With PBEsol, we obtain for Zn2Sn2BiAsSb2 (space group P1) (-1.2% uniaxial strain along [001]) an atomic volume of 30.0 Å^3/atom.
Calculations on tetragonal SbSO (space group I4/mmm) (under 2 GPa pressure) with r2SCAN yield an atomic volume of 17.0 Å^3/atom.
Calculations on tetragonal BeZnTe<sub>2</sub> (space group P-4m2) (biaxially strained by -1.5% in the (001) plane) with WC yield an atomic volume of 24.4 Å^3/atom.
Calculations on cubic Sc<sub>3</sub>Ga (space group Pm-3m) with vdW-DF-cx yield an atomic volume of 20.4 Å^3/atom.
With MACE-MPA-0 (machine-learned potential), we obtain for monoclinic Y<sub>3</sub>Co<sub>2</sub>Si<sub>3</sub> (space group C2/m) an atomic volume of 18.8 Å^3/atom.
With r2SCAN+D3(BJ), we obtain for triclinic C<sub>9</sub>H<sub>7</sub>P<sub>3</sub> (space group P-1) (biaxially strained by +2% in the (001) plane) an atomic volume of 13.4 Å^3/atom.
Calculations on monoclinic ZrW<sub>2</sub>AlC<sub>4</sub> (space group C2/m) with r2SCAN yield an atomic volume of 10.7 Å^3/atom.
Calculations on hexagonal BaAuP (space group P-6m2) (+0.5% strain applied along the [0001] axis) with r2SCAN yield an atomic volume of 25.8 Å^3/atom.
Calculations on monoclinic ZrSnSSe<sub>3</sub> (space group Cm) with r2SCAN+D3(BJ) yield an atomic volume of 25.5 Å^3/atom.
Calculations on monoclinic VFe<sub>5</sub>S<sub>8</sub> (space group Pm) (biaxially strained by -1.6% in the (001) plane) with r2SCAN yield an atomic volume of 15.2 Å^3/atom.
With PET-MAD-S 1.6 (machine-learned potential), we obtain for trigonal V<sub>2</sub>TiSi<sub>2</sub>C<sub>5</sub> (space group P3m1) (biaxially strained by -0.5% in the (0001) plane) an atomic volume of 11.3 Å^3/atom.
With MACE-MPA-0 (machine-learned potential), we obtain for trigonal Pb<sub>4</sub>TaNbO<sub>9</sub> (space group P3c1) an atomic volume of 17.0 Å^3/atom.
With PET-OMat-S (machine-learned potential), we obtain for trigonal Ir<sub>3</sub>Ni<sub>2</sub>Cu (space group P3m1) an atomic volume of 13.1 Å^3/atom.
Calculations on hexagonal Sr<sub>2</sub>CuZn<sub>2</sub>Sb<sub>3</sub> (space group P6<sub>3</sub>/mmc) (under 2 GPa pressure) with r2SCAN yield an atomic volume of 25.9 Å^3/atom.
Calculations on FePd7 (space group Fm-3m) (+0.75% biaxial strain in the (110) plane) with MEAM (force field) yield an atomic volume of 14.6 Å^3/atom.
Calculations on Rh3Te4 (space group C2/m) with r2SCAN yield an atomic volume of 22.2 Å^3/atom.
With MACE-MPA-0+D3(BJ) (machine-learned potential), we obtain for tetragonal iron trigallide (FeGa<sub>3</sub>) (space group P4<sub>2</sub>/mnm) (-0.75% strain applied along the [100] axis) an atomic volume of 15.2 Å^3/atom. In experiments on unstrained FeGa3 (P42/mnm), the volume is 16.12 Å³/atom (diffraction).
Calculations on monoclinic Ti<sub>3</sub>Co<sub>3</sub>NiPtAl<sub>2</sub> (space group Cm) (-3.6% strain applied along the [010] axis) with PBEsol yield an atomic volume of 12.7 Å^3/atom.
With PBEsol, we obtain for rhombohedral Ru<sub>5</sub>CoNi (space group R3m) an atomic volume of 12.7 Å^3/atom.
With PBEsol, we obtain for ecandrewsite (zinc metatitanate) an atomic volume of 10.3 Å^3/atom.
With r2SCAN, we obtain for RhCuAl4 (space group C2/m) an atomic volume of 14.0 Å^3/atom.
Calculations on hexagonal Zr<sub>6</sub>NiSe<sub>2</sub> (space group P-62m) with PBEsol yield an atomic volume of 18.9 Å^3/atom.
With PBEsol, we obtain for orthorhombic MgZnO<sub>2</sub> (space group Pmmn) an atomic volume of 9.5 Å^3/atom.
Calculations on TaPtS4 (space group P2/m) with rev-vdW-DF2 yield an atomic volume of 19.7 Å^3/atom.
Calculations on Cd4HgS4Te (space group Cm) (-0.8% biaxial strain in the (001) plane) with Stillinger-Weber (force field) yield an atomic volume of 26.2 Å^3/atom.
With r2SCAN+D3(BJ), we obtain for LaFCl2 (space group R3m) (+1% uniaxial strain along [1-100]) an atomic volume of 23.8 Å^3/atom.
With r2SCAN, we obtain for ordered In₀.₂Ga₀.₂Al₀.₆Sb (space group R3m) (+3% biaxial strain in the (0001) plane) an atomic volume of 31.9 Å^3/atom.
With HSE06, we obtain for Ta4Pd3Au (space group Pm) (-0.5% biaxial strain in the (100) plane) an atomic volume of 16.6 Å^3/atom.
Calculations on orthorhombic CeNiMg<sub>3</sub>Al (space group Cmcm) with r2SCAN (remark: doubtful) yield an atomic volume of 21.1 Å^3/atom.
Calculations on trigonal Sn<sub>2</sub>Pb<sub>2</sub>SSe<sub>3</sub> (space group P3m1) (under 4.5 GPa pressure) with PBEsol yield an atomic volume of 30.2 Å^3/atom.
With PBEsol, we obtain for hexagonal ScNiGa (space group P-62m) (+1.5% strain applied along the [1-100] axis) an atomic volume of 15.2 Å^3/atom.
Calculations on hcp indium (space group P6<sub>3</sub>/mmc) with PET-OMAD-S (machine-learned potential) yield an atomic volume of 25.7 Å^3/atom. As measured, In (I4/mmm) has a volume of 26.02 Å³/atom (diffraction).